PBEsol predicts that HfOS (space group P4/nmm) has an atomic volume of 13.1 Å³/atom.
HISS predicts that In3Al2GaSb6 (space group C2/m) has an atomic volume of 25.4 Å³/atom.
vdW-DF2 predicts that CaPdBr5 (space group C2/c) (remark: doubtful: it relaxed to a cell whose proportions differ from the given one's by over 8%) has an atomic volume of 32.3 Å³/atom.
PBEsol predicts that Ba3SrNb2O9 (space group P-3m1) (biaxially strained by -1.2% in the (0001) plane) has an atomic volume of 15.3 Å³/atom. As measured, unstrained Ba3SrNb2O9 (P63/mmc) has a volume of 16.33 Å³/atom (diffraction).
r²SCAN gives Li5AuCu4 (space group Cmmm) a density ρ of 6.054 g cm⁻³, an average nearest-neighbor distance of 2.573 Å, a unit-cell parameter a of 3.722 Å, a b-axis length of 19.25 Å, a unit-cell parameter c of 3.719 Å and an average nearest-neighbor distance at the 12-coordinate Au site of 2.754 Å.
r2SCAN0 gives MgCd2STe2 (space group C2) (remark: doubtful) a calculated VBM–CBM gap of 2.15 eV.
TM predicts that Au3InSnBi (space group R3) (sheared by +1.8% between the [11-20] and [1-100] axes) has a N(E) within ~0.2 eV of E_F of 0.425 states/eV per atom.
PBEsol gives Ba4TeSe3 (space group R-3m) a bulk modulus K of 38 GPa.
PBEsol gives Ni3In2Au (space group P6/mmm) an elastic stiffness c33 of 221.8 GPa, an elastic stiffness c44 of 39.64 GPa, an isotropically averaged Drude plasma energy of 4.995 eV, an ab-plane unscreened plasma frequency of 4.325 eV, a ħω_p,c of 6.120 eV and a direction-averaged resistivity scaling figure of merit (ρ_0λ) of 9.884 10⁻¹⁶ Ω m².
HSE06 predicts that CsKH2I4 (space group I422) (lattice fixed to that of CsRbH2I4) has a calculated direct gap E_g,dir of 4.561 eV.
PBEsol predicts that YIr3B2 (space group P6/mmm) has an atomic volume of 13.2 Å³/atom. As measured, YIr3B2 (C2/m) has a volume of 13.18 Å³/atom (diffraction).
HSE06 gives Cd2MnI5Cl (space group Cm) (+1.5% [100] uniaxial strain) a maximum local spin moment of 4.592 μB.
r²SCAN gives PtAu (space group Pmma) a density ρ of 19.74 g cm⁻³, an average nearest-neighbor distance of 2.783 Å, a unit-cell parameter a of 4.783 Å, a b-axis length of 2.793 Å, a unit-cell parameter c of 4.937 Å and an average nearest-neighbor distance at the 12-coordinate Pt site of 2.858 Å.
LDA predicts that Ba3SeTe2 (space group Immm) (remark: doubtful) has a CBM effective mass of 0.37 m_0.
r²SCAN predicts that InGaB2As4 (space group Amm2) (remark: doubtful: the gap is so narrow that the bands may be inverted) has a CBM effective mass of 0.23 m_0.
r2SCANh predicts that CdHgMg4S6 (space group P3m1) has an atomic volume of 23.5 Å³/atom.